First-principles data

| Compound | Symmetry | Case | Functional | Remark | Result | lab value |
|---|---|---|---|---|---|---|
| SnPtS4 | P-3m1, trigonal | - | rev-vdW-DF2 | doubtful: the gap is so narrow that the bands may be inverted | directionally averaged hole effective mass (harmonic mean) 1.020 m_e | - |
| lonsdaleite Si | - | - | PBEsol | - | directionally averaged hole effective mass (harmonic mean) 0.264 m_e | Si (Fd-3m): hole mass = 0.54 m_e |
| Co4CuIn3 | P4/mmm, tetragonal | - | PBEsol | - | single-crystal elastic constant C13 129.9 GPa; single-crystal elastic constant C33 221.6 GPa; single-crystal elastic constant C44 96.45 GPa; maximum atom-resolved spin moment 0.990 μB; Poisson's ratio (Voigt–Reuss–Hill average) 0.342; vL (polycrystal) 4.743 km s⁻¹ | - |
| C4H12CdI2N4S4 | Fdd2 | - | HSE06+D3(BJ) | - | computed Eg (direct) 3.464 eV | - |
| BeZn4S3Se2 | R3m, rhombohedral | - | r²SCAN | - | formation energy -0.93 eV atom⁻¹ | - |
| Hf2Sn | I4/mcm, tetragonal | - | HSE06 | doubtful | near-Fermi-level density of states (DOS, window half-width ≈ 0.2 eV) 0.209 states/eV per atom | - |
| ZnGeP2 | Pmm2, orthorhombic | - | PBEsol | - | onset of the high-absorption region (α ≥ 10/μm) 1.550 eV; reflectivity at 589 nm 34.68 %; refractive index at 589 nm 3.752; optical extinction coefficient at a wavelength of 589 nm 0.627; refractive index at 193 nm 1.393; optical extinction coefficient at a wavelength of 193 nm 2.637 | ZnGeP2 (I-42d): refractive index = 3.14 (at 2300 nm) |
| C10H10Br6IN2P | C2/m, monoclinic | - | HSE06+D3 | - | a-axis length 13.89 Å; unit-cell edge length b 7.204 Å; length of lattice vector c 10.04 Å; calculated density 2.647 g/cm3; average nearest-neighbor distance 1.432 Å; lattice parameter β (conventional cell) 96.81 ° | - |
| Hf5Pt4Au | P4/mmm | - | PET-OMat-S (machine-learned potential) | - | bulk modulus B 171 GPa | - |
| CdPtF6 | P-31c, trigonal | - | PBEsol | - | bulk modulus B 31 GPa | - |
| NiAg2Al3 | P3m1, trigonal | - | MACE-MPA-0 (machine-learned potential) | - | lowest zone-center optical phonon frequency (negative if imaginary) 37.67 1/cm | - |
| kesterite-type Cu2ZnSnSe4 | - | applied [100]–[001] shear of +3% | HSE06 | - | computed Eg (direct) 0.743 eV | unstrained Cu2ZnSnSe4 (I-4): band gap = 1.0 eV |
| Mg3Cd2ZnSe6 | P-4m2, tetragonal | - | BEEF-vdW | without LO-TO splitting | highest Γ-point phonon frequency 323 1/cm | - |
| HfSn2Se6 | - | two-dimensional (2D) nanosheet, at the lattice parameters of HfSn2S6 | HSE06 | - | computed VBM–CBM gap 0.93 eV | - |
| CaAt2 | P-3m1, trigonal | - | r2SCAN+D3(BJ) | - | single-crystal elastic constant C33 18.62 GPa; single-crystal elastic constant C44 5.27 GPa; Poisson's ratio (Voigt–Reuss–Hill average) 0.266 | - |
| AgNbN2 | R-3m, rhombohedral | - | TM | - | volume 13.3 Å3/atom | - |
| ZrPdGe2 | P4/nmm, tetragonal | at the lattice parameters of ZrCoGe2 | r²SCAN | - | average nearest-neighbor distance 2.632 Å; avg. NN distance at the Pd site (4 neighbors) 2.551 Å | - |
| ordered Mg0.5Hg0.5S0.75Se0.25 | R-3m, rhombohedral | - | WC | - | near-Fermi-level density of states (DOS, window half-width ≈ 0.2 eV) 0.223 states/eV per atom | - |
| Pt2ZnGe2 | P-3m1 | - | r²SCAN | - | near-Fermi-level density of states (DOS, window half-width ≈ 0.2 eV) 0.392 states/eV per atom | - |
| B5AlN4P2 | R3, rhombohedral | - | GFN1-xTB (tight binding) | - | effective mass of electrons 0.66 m_e | - |
| Li3Dy | Fm-3m, cubic | at the lattice parameters of Mg3Dy | rMS-RPBEl | - | net magnetization 1.23 μ_B/atom | - |
| Mg2Sc2Li | I4/mmm, tetragonal | - | PBEsol | - | computed VBM–CBM gap 0.00 eV | - |
| RuFe2Al3 | P4/mmm, tetragonal | - | LDA | - | near-Fermi-level density of states (DOS, window half-width ≈ 0.2 eV) 1.003 states/eV per atom; spin polarization near the Fermi level -37.61 %; maximum atom-resolved spin moment 0.633 μB | - |
| CsAgAu2Se2 | C2/m, monoclinic | - | MS1 | - | computed VBM–CBM gap 1.95 eV | - |
| Ir4Co5Ni | P-6m2, hexagonal | - | LDA (VWN) | - | near-Fermi-level density of states (DOS, window half-width ≈ 0.2 eV) 1.115 states/eV per atom; spin polarization near the Fermi level -21.60 %; maximum atom-resolved spin moment 1.682 μB | - |
| Mg3Pb3Se5Te | P3m1, trigonal | - | LDA | doubtful: it includes the strain energy of another functional's geometry | formation energy -0.71 eV atom⁻¹ | - |
| ordered Ge0.5Sn0.25Si0.25O2 | Pmmm, orthorhombic | +2% [001] uniaxial strain | GLLB-SC | - | computed Eg (direct) 3.450 eV | - |
| PbAg2C2O6 | P-3 | - | rev-vdW-DF2 | - | volume 14.6 Å3/atom | - |
| BaIn4O7 | Pmmn, orthorhombic | - | PBEsol | - | effective mass of electrons 0.24 m_e | - |
| C6H3Cl2NO2 | P21/m | at 2 GPa | r2SCAN+D3(BJ) | - | longest O–X distance (X = first-shell neighbor) 1.226 Å; relative volume change -10.77 % | - |
| MnAu9Cu2 | P4/mmm, tetragonal | - | r²SCAN | - | net magnetization 0.38 μ_B/atom | - |
| Ca4Rh2Au2CN | I4/mmm | - | WC | - | formation energy -0.67 eV atom⁻¹ | - |